Calculated properties

HSE06@PBE predicts that an ultrathin sheet of rhombohedral WS2 (1-layer slab) (remark: doubtful: the step to a band edge, which was taken from another method's bands, may not hold here) has a calculated electronic band gap of 2.6 eV. Measurements on WS2 (R3m) find an optical gap of 2.02 eV (film, 1 layer, photoluminescence band centre).

DFT (PBE) gives WGeSi (I4mm) a calculated electronic band gap of 0.0 eV.

PBE+D3 predicts that wurtzite MgTe(10-10) surface (12.0 Å thick layer) has a calculated electronic band gap of 2.3 eV. When bulk MgTe (β, wurtzite, P63mc) is measured, the band gap is 3.49 eV (direct).

DFT-LDA gives GaScO3 (R-3) a calculated electronic band gap of 4.1 eV.

DFT (PBEsol) gives the (100) surface of In3As2Sb (I-4m2) (4.4 Å film) a calculated electronic band gap of 1.1 eV.

hybrid DFT (HSE06) gives GaCu2ScO4(11-20) surface (P-3m1) (6.2 Å thick layer) a calculated electronic band gap of 2.4 eV.

DFT (PBEsol) gives a (101) thin film of Sn2Co (approximately 8 Å thick) a calculated electronic band gap of 0.0 eV.

DFT (r2SCAN) gives GaZnAu(10-10) surface (P-62m) (6.3 Å thick layer) a calculated electronic band gap of 0.0 eV.

hybrid DFT (HSE06) predicts that ordered W0.5Mo0.5O3 (P2_1) has a calculated electronic band gap of 2.3 eV.

r2SCAN+D3(BJ) predicts that Ga3Al2InN6 (Cm) has a calculated electronic band gap of 2.2 eV.

DFT (PBEsol) gives an ultrathin sheet of TiZrTe2Se2 a calculated electronic band gap of 0.0 eV.

DFT (PBE) predicts that NbTaLi2O6 (R3) has a calculated electronic band gap of 3.6 eV.

SCAN gives hcp Sc (P6_3/mmc) a calculated electronic band gap of 0.0 eV. Experimentally, it has a band gap of 0 eV (a metal, no gap).

AM05 predicts that NiFe2Ru(110) surface (P4/mmm) (6.3 Å thick layer) has a calculated electronic band gap of 0.0 eV.

DFT (PBEsol) gives Al6GaInP6As2 (Cm) a calculated electronic band gap of 1.3 eV.

HSE06@PBE predicts that InGaSeTe (Cm) has a calculated electronic band gap of 0.8 eV.

HSE06@PBE predicts that SnZrS4(110) surface (Imma) (5.1 Å thick layer) has a calculated electronic band gap of 1.9 eV.

HSE06@PBE predicts that 2H-Si0.5Ge0.5(11-20) surface (slab thickness 7.8 Å, H-passivated) has a calculated electronic band gap of 2.3 eV. Experiment gives Si0.5Ge0.5 (alloy, amorphous) an optical gap of 1.43 eV (film, hydrogenated a-Si,Ge:H, about 50 at.% Ge, magnetron sputtered, Tauc plot).

DFT-LDA predicts that NiCoSi4(10-10) surface (R-3m) (5.4 Å thick layer) has a calculated electronic band gap of 0.0 eV.

PBE+D3 gives Al3InN4 (Pm-3m) a calculated electronic band gap of 1.9 eV.

GLLB-SC predicts that a sheet of α-SnSe (Pnma) (2 layers) has a calculated electronic band gap of 1.5 eV. Experimentally, SnSe (alpha phase monolayer, staggered black-phosphorus type, Pnma) has a band gap of 2.12 eV (monolayer, film, 4.2 K, scanning tunneling spectroscopy).

DFT (PBEsol) gives Co3PtPd8Ni4 (R3m) a calculated electronic band gap of 0.0 eV.

hybrid DFT (HSE06) gives the (010) surface of In2Ga2AlP5 (Imm2) (4.0 Å film) a calculated electronic band gap of 2.5 eV.

DFT (PBEsol) predicts that HT-clinoenstatite MgSiO3(001) surface (4.9 Å thick layer) has a calculated electronic band gap of 3.4 eV. As measured, bulk MgSiO3 (enstatite, Pbca) has a band gap of 8.8 eV (300 K, normal-incidence specular reflectance).

revPBE gives Ir(110) surface (4.1 Å thick layer) a calculated electronic band gap of 0.0 eV. When bulk Ir (Fm-3m) is measured, the band gap is 0 eV (a metal, no gap).

RPBE predicts that a (0001) thin film of Zn (approximately 7 Å thick, with Hg on the outermost Zn sites) has a calculated electronic band gap of 0.0 eV.

DFT-LDA predicts that Ni5MnCo6Fe4 (Fmmm) (remark: doubtful) has a calculated electronic band gap of 0.0 eV.

HSE06@PBE predicts that cinnabar CdTe has a calculated electronic band gap of 0.8 eV. Experiment gives CdTe (zinc blende, F-43m) a band gap of 1.5 eV.

PBE+D3(BJ) predicts that an ultrathin sheet of ordered Hf0.5Zr0.5S2 (C2/m) (2-layer slab) has a calculated electronic band gap of 1.0 eV.

DFT (PBEsol) gives the (11-20) surface of Cd2Hg2S3Se (P3m1) (10.7 Å film) a calculated electronic band gap of 1.2 eV.

RPBE gives the (110) surface of B2 ScAl (Pm-3m) (16.6 Å film) a calculated electronic band gap of 0.0 eV.

hybrid DFT (HSE06) gives wurtzite CdSe(10-10) surface (P6_3mc) (3.7 Å thick layer) a calculated electronic band gap of 2.6 eV. Experimentally, bulk CdSe (hexagonal, P63mc) has a band gap of 1.74 eV.